First-principles data

Within rVV10, L10 PtPd (-1% (001) biaxial strain) is found to have an average volume per atom of 15.9 Å³/atom.
Within vdW-DF, Mo2Nb4C3N3 [P3m1] is found to have an average volume per atom of 11.1 Å³/atom.
SnSi₃CGe₃ [Pmm2, no. 25] was studied in PET-OMAD-S (machine-learned potential) (remark: without LO-TO splitting), where its highest-frequency Γ mode without LO–TO splitting equals 631 cm^-1.
Within PBE0@PBE, GeSiC2 [P-6m2] is found to have a computed lowest direct bandgap of 2.970 eV.
PbSbAsO₆ [P3̄1c, no. 163] (+2.4% (0001) biaxial strain, out-of-plane dimension fixed) was studied in PBEsol (remark: doubtful), where its E(ε) − E(0) equals 16.20 meV atom⁻¹.
Within PBE, AuCu2 [I4/mmm] (-0.5% uniaxial strain along [110]) is found to have a density of states within about 0.2 eV of the Fermi energy of 0.303 states/eV per atom, a Fermi velocity averaged over the Fermi surface of 10.42 10⁵ m/s, an E(ε) − E(0) of 0.125 meV atom⁻¹ and a uniaxial stress (+ tensile, − compressive) of -0.650 GPa.
platinum monobismuthide [Pm3̄m, no. 221] was studied in r2SCAN (remark: doubtful: it includes the strain energy of another functional's geometry), where its total-energy difference E − E_P63/mmc equals 301.0 meV atom⁻¹.
Within PBEsol, w-aluminum nitride (remark: without LO-TO splitting) is found to have a highest-frequency Γ mode without LO–TO splitting of 715 cm^-1. Experimentally, AlN (F-43m) has a highest zone-centre phonon of 646 cm⁻¹ (film, infrared spectroscopic ellipsometry).
cubic perovskite cesium germanium iodide was studied in PBEsol+D3(BJ), where its average volume per atom equals 37.8 Å³/atom. Experiment gives CsGeI3 (R3m) a volume of 42.79 Å³/atom (293 K, diffraction).
MnHgSSe [P3m1, no. 156] (at 1 GPa) was studied in PBE (remark: doubtful), where its density of states within about 0.2 eV of the Fermi energy equals 0.045 states/eV per atom and its spin polarization P close to the Fermi level equals 38.30 %.
Within LAK, Pb₂SbNbO₆ [Amm2, no. 38] (+1% (010) biaxial strain) is found to have a computed band gap of 1.90 eV.
ScBAl₂N₄ [Pm, no. 6] was studied in r2SCAN, where its computed band gap equals 3.48 eV.